First-principles data

DFT (PBE) gives PdLaKO3 [C2/m] (-1.6% biaxial strain in the (010) plane) (remark: doubtful: the gap is so narrow that the bands may be inverted) an electron effective mass m* of 0.45 mₑ. HSE06@PBE gives a nanosheet of Bi2Te3 (-1% biaxial strain in its plane) a calculated minimum direct band gap of 1.830 eV. DFT (PBEsol) predicts that TiZrPb2O6 [Pmm2] (+0.5% biaxial strain in the (001) plane) has a ΔE vs. the undeformed cell of 0.383 meV atom⁻¹ and an average in-plane stress (σxx + σyy)/2 (tensile > 0) of 0.922 GPa. DFT (PBE) predicts that W2ZrHfP4 [Pmm2] has a volume per atom of 16.3 A^3/atom. GFN1-xTB (tight binding) gives ordered AlP0.875As0.125 [Pmm2] a frequency of the lowest Γ-point optical mode (negative values denote imaginary frequencies) of 69.42 1/cm. PET-OMat-S (machine-learned potential) predicts that ZrHf5N6 [P-3m1] has a Hill shear modulus of 134.8 GPa, a Young's modulus E in the Hill approximation of 342.8 GPa, a c11 of 420.3 GPa, a c12 of 150.9 GPa, a c13 of 179.9 GPa and a c33 of 386.3 GPa. MACE-MPA-0 (machine-learned potential) gives GeS [R3m] a Hill shear modulus of 20.29 GPa, a Young's modulus E in the Hill approximation of 53.01 GPa, a c11 of 90.15 GPa, a c12 of 32.66 GPa, a c13 of 37.61 GPa and a c33 of 43.58 GPa. DFT (PBEsol) gives CoNi4Si10 [R-3m] (at 6 GPa) a ΔV/V0 of -3.297 %. DFT (PBEsol) predicts that ordered Sn0.5Si0.5O2 [P21/c] (+2% uniaxial strain along [100], other dimensions held) has an average nearest-neighbor distance of 1.831 Å, a shortest Si nearest-neighbour distance of 1.760 Å and a distance from Si to its farthest first-shell neighbor of 1.902 Å. DFT (PBE) predicts that CsCl [Pm-3m] (-1.5% biaxial strain in the (110) plane) has a ΔE vs. the undeformed cell of 1.727 meV atom⁻¹ and an average in-plane stress (σxx + σyy)/2 (tensile > 0) of -0.439 GPa. PBE+U gives ordered Cd0.5Zn0.5O [P-6m2] (remark: doubtful) an average DOS within approximately ±0.2 eV of the Fermi level of 0.020 states/eV per atom. r²SCAN+rVV10 gives SnVSe2S2 [P3m1] an average DOS within approximately ±0.2 eV of the Fermi level of 0.358 states/eV per atom, a spin polarization around the Fermi energy of 73.70 % and a maximum site-projected spin moment of 1.387 μ_B. PET-OMat-S (machine-learned potential) predicts that Co6WTa [P-6m2] has a c44 of 109.2 GPa. DFT (PBEsol) gives Al6Cu2Ru [P-3m1] an a of 4.039 Å, a lattice constant c of 10.25 Å, a mass per unit volume of 4.472 g cm⁻³ and an average nearest-neighbor distance of 2.486 Å. DFT (PBEsol) predicts that ordered Ge0.375Si0.625 [Amm2] (remark: without LO-TO splitting) has a top zone-centre optical mode of 483 1/cm. DFT (PBEsol) gives BiCdSrF [P4/nmm] (on the lattice of SrCdSbF) an electron effective mass m* of 0.09 mₑ. DFT (PBE) predicts that La3ScBr3 [Pm-3m] has a volume per atom of 34.6 A^3/atom. DFT (PBE) gives MoW2O9 [Cmmm] (+2% biaxial strain in the (001) plane) an average in-plane stress (σxx + σyy)/2 (tensile > 0) of 8.075 GPa. PET-MAD-S 1.6+D3(BJ) (machine-learned potential) gives TiGeO4 [P21/c] (-4.5% uniaxial strain along [100]) a volume per atom of 9.6 A^3/atom. DFT-LDA gives B20 MnSi (-0.8% uniaxial strain along [111]) a spin polarization around the Fermi energy of -6.29 %, a maximum site-projected spin moment of 0.578 μ_B, a ΔE vs. the undeformed cell of 0.936 meV atom⁻¹ and a uniaxial stress (tension positive) of -3.150 GPa. When unstrained MnSi (cubic B20, P213) is measured, the ordered moment is 0.4 μB (for Mn, 0 K). CHGNet 0.3.0 (machine-learned potential) gives HgAg2Sr [Cmcm] (+3.6% uniaxial strain along [001], other dimensions held) a ΔE vs. the undeformed cell of 4.241 meV atom⁻¹ and a uniaxial stress (tension positive) of 1.454 GPa. PBE+D3(BJ)-ATM predicts that NbAu3Se4 [P-43m] has a c44 of 12.79 GPa. LDA (VWN) gives IrRu3 [Pmm2] (+1.5% biaxial strain in the (010) plane, other dimensions held) an average DOS within approximately ±0.2 eV of the Fermi level of 0.843 states/eV per atom and a mean Fermi velocity ⟨vF⟩ of 5.613 10⁵ m/s. DFT (PBE) gives Te [Pm-3m] a volume per atom of 32.8 A^3/atom. When Te (P3221) is measured, the volume is 33.77 Å³/atom (diffraction). revPBE+D3 predicts that ordered Sn0.5Ge0.5O2 [Pmn21] (+1.5% uniaxial strain along [100], other dimensions held) has a hole conductivity effective mass (directional harmonic mean) of 1.556 mₑ. PET-MAD-S 1.6 (machine-learned potential) predicts that ordered Sn0.5Ge0.5 [Imm2] (+2.4% biaxial strain in the (100) plane) has a ΔE vs. the undeformed cell of 9.245 meV atom⁻¹ and an average in-plane stress (σxx + σyy)/2 (tensile > 0) of 2.123 GPa. DFT-LDA predicts that VTiP2 [Imm2] (+1.6% biaxial strain in the (010) plane) (remark: doubtful: the smearing may have much effect on the result) has a magnetic moment of 0.00 μB per atom. DFT-LDA predicts that rock-salt AgCl [Fm-3m] has a volume per atom of 19.2 A^3/atom. Experiment gives AgCl (Fm-3m) a volume of 21.33 Å³/atom (diffraction). DFT (PBE) gives ordered Sc0.25In0.75N [Pm-3m] (-3% biaxial strain in the (001) plane) a volume per atom of 12.5 A^3/atom. PET-OMat-S (machine-learned potential) predicts that K2Te [Fm-3m] has a volume per atom of 46.5 A^3/atom. Experiment gives it a volume of 45.15 Å³/atom (diffraction). MACE-MPA-0 (machine-learned potential) predicts that ordered Cd0.25Zn0.75 [Pmm2] (+0.8% uniaxial strain along [010]) has a volume per atom of 17.0 A^3/atom. DFT (PBEsol) predicts that Cr3Si-type AlNb3 (+0.5% biaxial strain in the (110) plane) (remark: doubtful) has a ΔE vs. the undeformed cell of -1.718 meV atom⁻¹.